First-principles data

Crystal  Symmetry  System  measured  Method  Remark  Result
CaBiOBr$_{2}$F  P4/nmm  -  -  r2SCAN+U, scaled to measurement  -  r2SCAN+U-derived photon energy of Mn(II) emission 2.08 eV
KY2CuSe4  Cmcm  -  -  r2SCAN+rVV10  -  heat of formation -1.77 eV atom⁻¹
Ag$_{6}$Al$_{10}$B  R3m  (01$\bar{1}$2)-oriented surface, slab: large  -  DFT (r2SCAN)  -  r²SCAN ΔE$_{ads}$(H) -0.14 eV; r²SCAN ΔE$_{ads}$(N) -1.73 eV; r2SCAN adsorption energy of H relative to that of N 1.59 eV
Li$_{2}$WO$_{4}$  Fd$\bar{3}$m  -  Li2WO4 (R-3): optical gap = 3.5 eV (indirect-transition Tauc fit, Kubelka-Munk Tauc plot)  PBE0  -  calculated lowest direct bandgap 7.28 eV; calculated band-gap energy (incl. SOC) 7.24 eV; density 5.73 g/cm^3; ΔE vs. competing phases 49 meV/atom
ordered LiSr$_{0.5}$Ca$_{0.5}$GaN$_{2}$  P2$_{1}$/c  site: Sr  -  r2SCAN+U, at the ground state's structure  -  estimated energy separation from the Ce³⁺ 5d state to the conduction band minimum 0.52 eV
ZnMn₃B₄  Pmmm  (001)-oriented surface  -  DFT-PBEsol  -  surface energy σ 1.88 J m⁻²
Zr3Ta6C8  P-31m  (11-22) surface  -  RPBE  -  energy of nitrogen adsorption with the revised Perdew–Burke–Ernzerhof (RPBE) functional -1.49 eV
NaCl-type ScO  -  (3 1 1)-oriented surface  -  DFT (r2SCAN)  -  vacuum work function 2.86 eV
CsRhCuAs$_{2}$  I$\bar{4}$m2  -  -  DFT (r2SCAN)  -  heat of formation -0.43 eV atom⁻¹
Ti$_{2}$BC  P$\bar{3}$m1  -  -  a learned potential, on a structure that the potential relaxed and DFT didn't  -  MLIP formation energy (MLIP-relaxed structure, no DFT relaxation) -0.868 eV atom⁻¹; MLIP energy above competing phases (MLIP-relaxed structure, no DFT relaxation) 41 meV/atom
MgTaNb$_{2}$  P4/nmm  -  -  r2SCAN+rVV10  -  bulk modulus 106 GPa
CsTaN2  I-42d  (100) surface  -  DFT (r2SCAN)  -  surface energy σ 1.56 J m⁻²
CsB$_{4}$O$_{6}$  R$\bar{3}$c  -  -  DFT (r2SCAN)  -  equilibrium crystal shape (ECS) elongation 1; flatness of the equilibrium crystal habit 2.75; fractional area of the dominant set of symmetry-equivalent faces on the Wulff polyhedron 75 %; ⟨γ⟩_Wulff 0.21 J m⁻²; E$_{form}$ (5 nm NP) -2.411 eV atom⁻¹; Wulff crystal sphericity 0.69
Ta$_{2}$BC  Cmcm  (0 1 0)-oriented surface  -  DFT (r2SCAN)  -  vacuum work function 4.42 eV
RbTiVS$_{4}$  Cm  -  -  DFT (r2SCAN)  -  maximum local moment m$_{max}$ 1.59 μB; magnetization 0.00 T; E(lowest non-FM order) − E(FM) -7 meV per magnetic atom
ThTaN$_{3}$  Pnma  -  -  an optimally tuned hybrid (PBE-based, with a spin-orbit correction)  -  offset of the lowest direct gap above the band gap, calculated with the optimally tuned hybrid 0.00 eV
IrZn  P-6m2  -  -  DFT-PBEsol  -  shear modulus 110 GPa; E-modulus 287 GPa
La$_{3}$Cr$_{2}$N$_{6}$  I4/mmm  compare: mixture  -  DFT (LDA)  -  LDA equilibrium volume 12.73 Å³ per atom; E$_{f}$ (LDA) -1.362 eV atom⁻¹; maximum local magnetic moment (LDA) 0.40 μB
KNa$_{2}$Sb  Fm$\bar{3}$m  -  band gap = 1.0 eV (cubic, p-type photocathode)  hybrid DFT (HSE06)  -  calculated E$_{gap}$ 1.52 eV
Ta$_{3}$Au$_{4}$  I4/mmm  species: O2  -  DFT (r2SCAN)  -  energy liberated on incorporation of O$_{2}$ 8.43 eV per molecule; O$_{2}$ uptake by weight in the first reaction step 6.0 %
Li$_{2}$ZnF$_{4}$  Fd$\bar{3}$m  -  -  hybrid DFT (HSE06)  -  calculated E$_{gap}$ 7.57 eV
BaMg$_{15}$Zn$_{16}$Te$_{32}$  F222  -  -  HSEsol  -  calculated E$_{gap}$ 2.36 eV
ordered In$_{0.25}$Ga$_{0.75}$BO$_{3}$  R$\bar{3}$  -  -  hybrid DFT (HSE06)  -  calculated E$_{gap}$ 5.85 eV
Zn4PNCl2  I-42m  -  -  r2SCAN+rVV10  -  bulk modulus 68 GPa
MoSi$_{2}$N$_{4}$  P6$_{3}$/mmc  (0001)-oriented surface  -  DFT (r2SCAN)  -  surface energy σ 0.05 J m⁻²
orthorhombic BaSiO$_{3}$  -  -  -  r2SCAN+rVV10  -  bulk modulus 64 GPa
ScSn  Cmcm  (0 1 0)-oriented surface  -  DFT (r2SCAN)  on (010), next to Sc and Sn  final-state energy for H$_{2}$ dissociation onto adjacent sites (r2SCAN) 0.28 eV
CdCl2  R-3m  -  -  r2SCAN+rVV10  -  bulk modulus 24 GPa
ordered Mg$_{0.75}$Zn$_{1.25}$PtO$_{4}$  Cm  -  -  r2SCAN for the defects, against the other code's G0W0 band edges  -  p-type doping limit above the G0W0 VBM 1.22 eV; E$_{CBM}$(G0W0) − E$_{F}$ at the n-type doping limit 1.09 eV
Lu$_{6}$Ni$_{3}$Zn$_{2}$  I4/mmm  -  -  DFT (r2SCAN)  -  maximum local moment m$_{max}$ 0.08 μB; magnetization 0.02 T; magnitude of the spin polarisation P at the Fermi energy 1 %; E(lowest non-FM order) − E(FM) 5 meV per magnetic atom
Li$_{2}$MoO$_{4}$  R$\bar{3}$  -  volume = 13.49 Å³/atom (150 K, diffraction)  hybrid DFT (HSE06)  -  atomic volume 13.6 Å³ per atom
Cu$_{3}$ScTe$_{3}$  Imm2  -  -  r2SCAN+rVV10  -  magnetization M 0.00 Bohr magnetons per atom